DFT results

| Formula | Symmetry | Case | Functional | Remark | Result | experimental value |
|---|---|---|---|---|---|---|
| B2Nb5Si | I4/mcm | - | r2SCAN | - | E_f -0.73 eV/atom | - |
| V4AlGeC2 | P-6m2 | (20-21) surface | r2SCAN | - | specific surface energy 2.21 J/m^2 | - |
| SbSn4Te3 | I4/mmm | - | r2SCAN, from the optical spectrum | - | plasma frequency of the conduction electrons 4.02 eV | - |
| Ag2HgSe3SnTe | P1 | - | HSE06 with spin-orbit coupling | - | E_g (HSE06+SOC) 0.30 eV; spin-orbit split-off energy Δ_SO (HSE06) 0.417 eV; spin splitting at the top of the valence band with the HSE06 hybrid functional 29 meV; VBM k-linear spin-splitting strength (HSE06+SOC) 1.56 eV Å; Rashba-like share of the spin pattern at the top of the valence band (HSE06 hybrid functional) 53 %; proportion of spin along one axis at the top of the valence band (HSE06 functional) 100 % | - |
| Mo3S3Br | R-3 | - | r2SCAN+rVV10 | - | V/N 19.4 Å^3/atom | volume = 19.46 Å³/atom (diffraction) |
| GeMnRh | Pnma | - | r2SCAN | - | net magnetization 1.31 Bohr magnetons per atom | - |
| Gd2SnSe5 | Pbam | - | HSE06 | - | calculated smallest direct gap 0.17 eV | - |
| GaPSZn | R3m | - | r2SCAN+rVV10 | - | E_f -0.72 eV/atom | - |
| MgMo2O4 | Fd-3m | - | r2SCAN+U | - | phonon mean free path at 50% cumulative lattice thermal conductivity at room temperature (BTE, r2SCAN+U) 162.1 nm; four-phonon contribution to the total scattering rate of heat-carrying phonons at room temperature (BTE, r2SCAN+U) 21.1 % | - |
| scheelite-type praseodymium orthovanadate | - | - | HSE06 | 4f levels left out | calculated bandgap energy 4.60 eV | PrVO4 (I41/amd): band gap = 3.06 eV (optical absorption) |
| YV3O9 | P21/m | - | HSE06 | - | E_f -2.66 eV/atom | - |
| IrMoTi2 | Fm-3m | - | Ziman's formula (on r2SCAN's electron-phonon coupling, with PBEsol's spin-orbit correction) | - | phonon-limited TCR at room temperature (r2SCAN, including any SOC correction) 0.384 % per K | - |
| eta-Al2NiOTi3 | - | - | isotropic Eliashberg theory in r2SCAN | - | superconducting critical temperature T_c (isotropic Migdal–Eliashberg, r2SCAN, with any spin–orbit coupling correction) 0.5 K | - |
| CaPbTe2 | P4/mmm | temperature: 300, mass of: Ca, mass: 207.2 | Boltzmann equation in r2SCAN, with Ca's mass set to 207.2 | - | relative coherence contribution to the lattice thermal conductivity at room temperature (BTE, r2SCAN, one element's mass changed) 4.83 %; four-phonon contribution to the total scattering rate of heat-carrying phonons at room temperature with one element's mass modified (BTE, r2SCAN) 16.8 %; κ-weighted median phonon MFP at room temperature with mass substitution on one element (Boltzmann transport, r2SCAN meta-GGA) 8.4 nm; a-axis lattice thermal conductivity κ_lat at room temperature with mass substitution on one element (r2SCAN, phonon BTE) 2.01 W m⁻¹ K⁻¹; b-direction κ_ph at room temperature from the Peierls–Boltzmann equation at the r²SCAN level, with one element assigned a different atomic mass 2.01 W m⁻¹ K⁻¹; phonon thermal conductivity in the c direction at room temperature from the BTE with r2SCAN force constants and one element assigned a different mass 2.23 W m⁻¹ K⁻¹ | - |
| C5MoTi4 | P6_3/mmc | - | r2SCAN | - | net magnetization 0.00 Bohr magnetons per atom | - |
| (20-1)-oriented Co4Fe7Ga surface | P-1 | - | r2SCAN | - | WF 4.86 eV | - |
| (10-11)-oriented Al3Dy2Fe14 surface | R3m | - | r2SCAN | - | specific surface energy 1.77 J/m^2 | - |
| CsBeCl3 | R3m | - | HSE06 | - | calculated bandgap energy 6.64 eV | - |
| SnO(SO4) | C2/c | - | HSE06 | - | E_f -1.42 eV/atom | - |
| LiSmTe2 | R-3m | - | r2SCAN | 4f moments left out | net magnetization 0.00 Bohr magnetons per atom | - |
| Sc3IrO | Cmcm | - | r2SCAN, from the optical spectrum | - | plasma frequency of the conduction electrons 2.38 eV | - |
| Bi2Ca2O2Se3 | C2/m | - | rev-vdW-DF2 | - | net magnetization 0.00 Bohr magnetons per atom | - |
| Al4CoSr | Pmma | - | revTPSS | - | E_f -0.34 eV/atom | - |
| BeCdSe2 | Pna2_1 | - | r2SCAN+rVV10 | - | E_f -0.81 eV/atom | - |